crystal & space group & case & functional & remark & result & observed \\
\hline
CsKZn$_{2}$P$_{2}$ & P$\bar{3}$m1 & - & GGA-PBEsol & - & elastic Debye temperature 297.1 K & - \\
S & Cmme & at 2 GPa & rev-vdW-DF2 & - & volume 21.8 Å³ per atom & S (Fddd) at ambient pressure: volume = 25.76 Å³/atom (298 K, diffraction) \\
FrCdCl$_{3}$ & Pm$\bar{3}$m & - & GGA-PBEsol & - & calculated smallest direct gap 2.107 eV & - \\
SrAuCuGe$_{2}$ & I$\bar{4}$m2 & - & revTPSS & - & energy of formation -0.45 eV per atom & - \\
Sc3SiSe2 & Immm & - & r2SCAN meta-GGA & - & lattice constant a 3.859 Å; lattice constant b 5.446 Å; lattice constant c 11.71 Å; density 4.332 g/cm³; mean distance to the nearest neighbour 2.691 Å; mean distance from Se to its 6 nearest neighbours 2.768 Å & - \\
Cd4ZnSeTe4 & I-4m2 & - & Stillinger-Weber (force field) & without LO-TO splitting & top optical phonon 260 cm⁻¹ & - \\
SrZrO$_{2}$Te & P4mm & - & GGA-PBEsol & - & volume 21.0 Å³ per atom & - \\
half-Heusler TiIrAs & - & +1% biaxial strain in the (001) plane & PET-OMAD-S+D3(BJ) (machine-learned potential) & - & volume 16.5 Å³ per atom & - \\